Simulation summary

Within PBE, RbNdTe4 (space group P4/nbm) is found to have a formation energy from the elements of -0.96 eV atom⁻¹.
Within r²SCAN+rVV10, (H2POF)(PF3) (space group P-1) is found to have a net magnetic moment μ of 0.00 μB/atom.
Cr2Ta4O13 (space group C2/m) was studied in r²SCAN+U, where its computed energy gap equals 2.55 eV.
LiRhB (space group Fddd) was studied in r2SCAN, where its average volume per atom equals 11.9 Å3/atom.
Within HSE06, KBH4 (space group P42/nmc) is found to have a computed energy gap of 7.40 eV.
KCrCl3 (space group P2/m) was studied in r²SCAN+rVV10, where its average volume per atom equals 30.1 Å3/atom.
TlIrSe2 (space group R-3m) was studied in r2SCAN, where its crystal density equals 9.93 g/cm^3, its decomposition energy ΔEd (compound minus competing phases) equals 63 meV per atom, its cohesion energy equals 3.92 eV atom⁻¹ and its electronic density of states at the Fermi level N(EF) equals 0.17 per eV per atom.
MgCoMnO4 (space group Imma) was studied in r²SCAN+U, where its formation energy from the elements equals -2.05 eV atom⁻¹.
Rb2MgCrF6 (space group I4/mmm) was studied in r²SCAN+U (remark: the magnetic order is undecided), where its site magnetic moment (max.) equals 3.13 μB, its saturation magnetic polarisation Js equals 0.32 T and its energy advantage of parallel spin alignment over the best alternative arrangement equals 0.0 meV per magnetic atom.
Within r2SCAN, ScOsBe2B2 (space group Cmmm) is found to have a computed energy gap of 0.00 eV.
KPrTe4 (space group P4/nbm) was studied in HSE06 (remark: 4f levels left out), where its computed min. direct gap equals 1.59 eV.
Within PBE, ZrVCoAl (space group F-43m) is found to have a net magnetic moment μ of 0.75 μB/atom.
Na7O2Cl3 (space group I4/mmm) was studied in HSE06, where its computed energy gap equals 3.58 eV.
Li2MgPd3In2 (space group Pm) was studied in r²SCAN+rVV10, where its formation energy from the elements equals -0.53 eV atom⁻¹.
Within r2SCAN, Mn2TeI2 (space group Cc) is found to have an average volume per atom of 31.0 Å3/atom.
Within PBE, Sc6GaAl (space group P-6m2) is found to have a crystal density of 3.53 g/cm^3, a decomposition energy ΔEd (compound minus competing phases) of 17 meV per atom, a cohesion energy of 4.15 eV atom⁻¹ and an electronic density of states at the Fermi level N(EF) of 1.37 per eV per atom.
Within r2SCAN, Mn3CBi (space group Pm-3m) (remark: the magnetic order is undecided) is found to have a site magnetic moment (max.) of 3.30 μB, a saturation magnetic polarisation Js of 0.00 T, an unsigned degree of spin polarisation at EF of 0.0 % and an energy advantage of parallel spin alignment over the best alternative arrangement of -153 meV per magnetic atom.
Within r2SCAN, AgScZr2O6 (space group P2/m) is found to have a computed energy gap of 2.86 eV.
Ag3SI (space group R3) was studied in rev-vdW-DF2, where its average volume per atom equals 23.2 Å3/atom. Experiment gives Ag3SI (R3) a volume of 23.27 Å³/atom (diffraction).
Ta5ZnB4 (space group P4/m) was studied in PBE, where its crystal density equals 13.68 g/cm^3, its decomposition energy ΔEd (compound minus competing phases) equals 102 meV per atom, its cohesion energy equals 7.25 eV atom⁻¹ and its electronic density of states at the Fermi level N(EF) equals 0.31 per eV per atom.
ScTi3O6 (space group I213) was studied in r²SCAN+U+rVV10, where its site magnetic moment (max.) equals 0.73 μB, its saturation magnetic polarisation Js equals 0.31 T and its energy advantage of parallel spin alignment over the best alternative arrangement equals 7 meV per magnetic atom.
Within a test of r²SCAN's magnetic order (no splitting calculated), LiMn2NSe (space group P4/mmm) is found to have an average altermagnetic spin splitting (HSE06) of 0.000 eV.
CoF3 (space group C2/m) was studied in r²SCAN+U, where its average volume per atom equals 12.7 Å3/atom. In the lab, CoF3 (R-3c) shows a volume of 12.09 Å³/atom (diffraction).
Within DD-r²SCANH with spin-orbit coupling, TlAsF6 (space group R-3m) is found to have a DD-r²SCANH Eg(min. direct) − Eg(fundamental) of 0.17 eV.